According to BEEF-vdW, AlBPSb [P3m1, #156] has a volume per atom of 19.9 Å³/atom. According to PBEsol, GePdRuSi [Pmn2₁, #31] has a volume per atom of 14.4 Å³/atom. At the PBEsol level, As₇Ga₈N [R3, #146] shows a volume per atom of 19.3 Å³/atom. At the PET-OMAD-S (machine-learned potential) level, Ga₆Ir₄Y [I4̄2m, #121] shows a volume per atom of 17.7 Å³/atom. According to PET-MAD-S 1.6 (machine-learned potential), ClCsF₆ [R3̄m, #166] has a volume per atom of 17.5 Å³/atom. Experiment gives NiTe (P63/mmc) a volume of 18.45 Å³/atom (diffraction). According to PBEsol, nickel monotelluride [R3m, #160] has a volume per atom of 18.5 Å³/atom. At the r2SCAN level, Cu₅Rh₂ [C2/c, #15] shows a volume per atom of 12.3 Å³/atom. At the r2SCAN level, Au₅Cu [Cmmm, #65] shows a volume per atom of 16.6 Å³/atom. At the PBEsol level, Al₂Cu₄Ti₃ [P3̄m1, #164] shows a volume per atom of 13.7 Å³/atom. In the lab, Ge (Fd-3m) shows a volume of 22.64 Å³/atom (298 K, diffraction). According to LDA, germanium [I4/mmm, #139] has a volume per atom of 23.9 Å³/atom. According to PET-OMAD-S (machine-learned potential), TiV2 [P63/mmc] has a volume per atom of 14.3 Å³/atom. At the PBEsol level, Ag₃MoS₄ [Fmm2, #42] shows a volume per atom of 21.8 Å³/atom. At the r2SCAN level, AsMgSb [Cmc2₁, #36] shows a volume per atom of 25.2 Å³/atom. According to r2SCAN, Ag₄Cu₄Pt₅Ru [P1, #1] has a volume per atom of 14.7 Å³/atom. According to rev-vdW-DF2, SSe₅Zr₃ [P31m, #157] has a volume per atom of 24.8 Å³/atom. According to SG4, AlAuTi [Cmcm, #63] has a volume per atom of 15.9 Å³/atom.